WC predicts that Sn2Ni3PdSi2 (space group Pm, #6) (biaxial ε_∥ = -0.5%, (001) plane) has an electronic density of states near the Fermi level (within about 0.2 eV) of 0.470 states/eV per atom, a strain energy E_s of 0.430 meV atom⁻¹ and an avg. in-plane stress (+ = tension) of -0.673 GPa.
rev-vdW-DF2 predicts that Sn2Cd2SeTe3 (space group Pmm2) (+2.4% uniaxial strain along [001], other dimensions held) has an electronic density of states near the Fermi level (within about 0.2 eV) of 0.221 states/eV per atom, a strain energy E_s of 3.430 meV atom⁻¹ and a uniaxial normal stress (compression negative) of 1.586 GPa.
PBE gives NiPdPtFe (space group Pmmm, #47) (biaxial ε_∥ = -2.4%, (010) plane) an electronic density of states near the Fermi level (within about 0.2 eV) of 0.867 states/eV per atom, an average v_F of 3.149 10⁵ m/s, a spin polarization P close to the Fermi level of -55.60 %, a largest local spin magnetic moment μ_spin of 3.135 μB, a strain energy E_s of 14.08 meV atom⁻¹ and an avg. in-plane stress (+ = tension) of -7.091 GPa.
r2SCAN gives BiInAu2Co (space group P3m1, #156) an electronic density of states near the Fermi level (within about 0.2 eV) of 0.577 states/eV per atom, a spin polarization P close to the Fermi level of -34.83 % and a largest local spin magnetic moment μ_spin of 2.091 μB.
r2SCAN predicts that AuNiCu4Ga4 (space group P4mm) (remark: doubtful: the k-mesh, or the interpolation on it, may be too coarse) has an electronic density of states near the Fermi level (within about 0.2 eV) of 0.339 states/eV per atom.
revTPSS predicts that Cd2Sc (space group P6/mmm, #191) (3 GPa) has an electronic density of states near the Fermi level (within about 0.2 eV) of 0.732 states/eV per atom and an average v_F of 4.953 10⁵ m/s.
LDA gives HgKCl3 (space group Pm-3m, #221) (1 GPa) an electronic density of states near the Fermi level (within about 0.2 eV) of 0.082 states/eV per atom.
LAK predicts that AlBiO3 (space group Pmm2, #25) (12 GPa) has an electronic density of states near the Fermi level (within about 0.2 eV) of 0.332 states/eV per atom.
PBEsol predicts that SrBa3 (space group P6_3/mmc, #194) has an electronic density of states near the Fermi level (within about 0.2 eV) of 1.603 states/eV per atom.
AM05 predicts that PbSiGe2 (space group P-4m2) (+1% uniaxial strain along [110]) (remark: doubtful) has an electronic density of states near the Fermi level (within about 0.2 eV) of 0.095 states/eV per atom.
PBEsol gives HfCuSrO4 (space group I4mm, #107) (2.5 GPa) an electronic density of states near the Fermi level (within about 0.2 eV) of 0.093 states/eV per atom.
PBEsol predicts that ZrHf3C3Sn (space group P3m1, #156) (6 GPa) has an electronic density of states near the Fermi level (within about 0.2 eV) of 0.477 states/eV per atom.
r2SCAN gives an ultrathin sheet of SnZrSe4 (in-plane uniaxial ε = +0.5%, ⊥ shortest lattice translation) an electronic density of states near the Fermi level (within about 0.2 eV) of 0.160 states/eV per atom.
GFN1-xTB (tight binding) predicts that MoPtSe4 (space group P-6m2) has an electronic density of states near the Fermi level (within about 0.2 eV) of 0.603 states/eV per atom.
PBE predicts that Sn3Ge (space group P-4m2) (-2.4% biaxial strain in the (001) plane) has an electronic density of states near the Fermi level (within about 0.2 eV) of 0.091 states/eV per atom, a strain energy E_s of 8.215 meV atom⁻¹ and an avg. in-plane stress (+ = tension) of -1.680 GPa.
LDA gives SnPbCu2S5 (space group P3m1, #156) (0.5 GPa) an electronic density of states near the Fermi level (within about 0.2 eV) of 0.617 states/eV per atom.
rVV10 gives MoWTaS6 (space group P3m1, #156) an electronic density of states near the Fermi level (within about 0.2 eV) of 0.280 states/eV per atom.
LDA gives TaNb2B2 (space group P4/mbm) (+3% biaxial strain in the (001) plane) an electronic density of states near the Fermi level (within about 0.2 eV) of 0.323 states/eV per atom.
PBE gives TaSiC2 (space group Pmm2, #25) an electronic density of states near the Fermi level (within about 0.2 eV) of 0.355 states/eV per atom and an average v_F of 3.796 10⁵ m/s.
PBE predicts that Al2Ag3Ni3 (space group Pmm2, #25) (biaxial ε_∥ = -2%, (001) plane) has an electronic density of states near the Fermi level (within about 0.2 eV) of 0.523 states/eV per atom, a strain energy E_s of 6.410 meV atom⁻¹ and an avg. in-plane stress (+ = tension) of -3.683 GPa.
r2SCAN gives MoVN2 (space group P-3m1, #164) an electronic density of states near the Fermi level (within about 0.2 eV) of 0.461 states/eV per atom and an average v_F of 5.067 10⁵ m/s.
r2SCAN gives R8 Ge (space group R-3, #148) (biaxial ε_∥ = +3%, (0001) plane) an electronic density of states near the Fermi level (within about 0.2 eV) of 0.104 states/eV per atom.
r2SCAN predicts that WC-type NbN (space group P-6m2, #187) has an electronic density of states near the Fermi level (within about 0.2 eV) of 0.085 states/eV per atom and an energy relative to wurtzite of -430.6 meV atom⁻¹.
PBE gives Ge2C (space group I-4m2) (remark: doubtful) an electronic density of states near the Fermi level (within about 0.2 eV) of 0.045 states/eV per atom.
AM05 gives Cu an electronic density of states near the Fermi level (within about 0.2 eV) of 0.296 states/eV per atom, an average v_F of 10.99 10⁵ m/s, a modulus of rigidity (Hill average) of 59.99 GPa, a VRH Young's modulus of 160.3 GPa, a single-crystal elastic constant C11 of 202.8 GPa and a single-crystal elastic constant C12 of 142.5 GPa. As measured, it has a shear modulus of 48.3 GPa (fcc), a Young's modulus of 130 GPa (fcc, 298 K), a C11 of 168.4 GPa (single crystal, 300 K) and a C12 of 123 GPa (fcc, single crystal, 298 K).
PBEsol gives TiPd2Hg (space group Fm-3m) (on the lattice of TiPd2Zn) an electronic density of states near the Fermi level (within about 0.2 eV) of 0.767 states/eV per atom and an average v_F of 3.703 10⁵ m/s.
PBE gives Pd3PtSiGe3 (space group Pm, #6) an electronic density of states near the Fermi level (within about 0.2 eV) of 0.265 states/eV per atom.
WC predicts that TaWMo2P4 (space group P-6m2) has an electronic density of states near the Fermi level (within about 0.2 eV) of 0.815 states/eV per atom.
PBEsol gives Ni2GeSi (space group Pmn2_1, #31) (ε = +2% along [010], all other strain components zero) an electronic density of states near the Fermi level (within about 0.2 eV) of 0.298 states/eV per atom, a strain energy E_s of 3.926 meV atom⁻¹ and a uniaxial normal stress (compression negative) of 4.816 GPa.
PBEsol gives an ultrathin sheet of Hf3S2Se2Te2 (biaxial strain ε_∥ = +0.5%) (remark: doubtful) an electronic density of states near the Fermi level (within about 0.2 eV) of 0.149 states/eV per atom.
LDA predicts that VTi2CrC4 (space group C2/m, #12) (+1.6% (100) biaxial strain, out-of-plane dimension fixed) has an electronic density of states near the Fermi level (within about 0.2 eV) of 0.511 states/eV per atom.
PBEsol predicts that L12 Rh3V (+0.8% uniaxial strain parallel to [001]) has an electronic density of states near the Fermi level (within about 0.2 eV) of 0.607 states/eV per atom, an average v_F of 4.750 10⁵ m/s, a strain energy E_s of 0.868 meV atom⁻¹ and a uniaxial normal stress (compression negative) of 2.719 GPa.